First-principles data

We ran SevenNet-0 (machine-learned potential) on tetragonal W3Al4 (space group I4/mmm) (remark: without LO-TO splitting) and found that its highest-frequency Γ mode without LO–TO splitting is 281 cm^-1.
We ran PET-OMat-S+D3(BJ) (machine-learned potential) on trigonal GaAl3SbAs3 (space group P3m1) (remark: without LO-TO splitting) and found that its highest-frequency Γ mode without LO–TO splitting is 366 cm^-1.
We ran PET-OMat-S (machine-learned potential) on tetragonal NaHgSb (space group P4/nmm) (remark: without LO-TO splitting) and found that its highest-frequency Γ mode without LO–TO splitting is 145 cm^-1.
We ran r²SCAN on monoclinic Cs2SrZn2Se3S (space group Cm) and found that its average volume per atom is 30.7 Å³/atom.
When Cs3LaIn2S6 (space group Cm) is calculated with PBEsol (remark: without LO-TO splitting), the highest-frequency Γ mode without LO–TO splitting is 268 cm^-1.
We ran LAK on tetragonal SrSnO3 (space group I4/mcm) (remark: doubtful: it includes the strain energy of another functional's geometry) and found that its formation enthalpy is -2.55 eV/atom.
When monoclinic BeCd3Te3S (space group Cm) is calculated with HSE06, the calculated electronic band gap is 1.85 eV.
We ran HSE06 on hexagonal NaAgLiSb (space group P63mc) (-1% biaxial strain in the (0001) plane) and found that its calculated electronic band gap is 0.32 eV.
When HgZnSeS (space group Cc) is calculated with HSE06, the average distance d_avg from S to the 4 nearest atoms is 2.464 Å and the average distance d_avg from Se to the 4 nearest atoms is 2.565 Å.
When rhombohedral BeHg3TeS3 (space group R3m) (-0.8% uniaxial strain along [1-100]) is calculated with mBEEF, the E_strain is 0.244 meV per atom and the σ (uniaxial, tension positive) is -0.373 GPa.
We ran PET-OMat-S (machine-learned potential) on NbNiRhAl3 (space group I4/mmm) and found that its incompressibility is 159 GPa.
When triclinic GeSe (space group P-1) is calculated with LDA, the average volume per atom is 25.2 Å³/atom. Measurements on GeSe (Pnma) find a volume of 22.91 Å³/atom (diffraction).
We ran MS2 on orthorhombic Ga3Al2P3As2 (space group Imm2) (remark: doubtful) and found that its m_e* is 0.31 m0.
We ran PET-OMAD-S (machine-learned potential) on orthorhombic RbMgAuSe2 (space group Cmme) and found that its frequency of the lowest Γ-point optical mode (negative values denote imaginary frequencies) is 29.16 cm^-1.
We ran rVV10 on trigonal Pt3S4Se2 (space group P3m1) (remark: without LO-TO splitting) and found that its highest-frequency Γ mode without LO–TO splitting is 312 cm^-1.
When orthorhombic SbO2At (space group Cmcm) (+1% biaxial strain in the (001) plane) is calculated with optB88-vdW (remark: doubtful: it relaxed to a cell whose proportions differ from the given one's by over 8%), the calculated electronic band gap is 0.00 eV.